We ran optB88-vdW on a neutral Se antisite on the W site (SeW) in NbW2MoSe8 (P-6m2) (36-atom cell) and found that its near-Fermi-level density of states (DOS, window half-width ≈ 0.4 eV) is 0.313 states/eV per atom. When a (110) surface slab of gallium antimonide (about 11 Å thick, with As for the outermost Sb) is calculated with DFT (PBE), the valence band maximum below the vacuum level is 4.6 eV. We ran DFT-LDA on germanium monosulfide (R3m) and found that its computed minimum direct band gap is 0.490 eV. In experiments on GeS (Pnma), the smallest direct gap is 1.59 eV (single crystal, 295 K, photoreflectance). When I substituting for Te in ZrTe2 (P-3m1) (under -0.75% of biaxial strain in the (0001) plane, 1 in 18) is calculated with PBE+D3(BJ), the substitutional energy is -0.5 eV.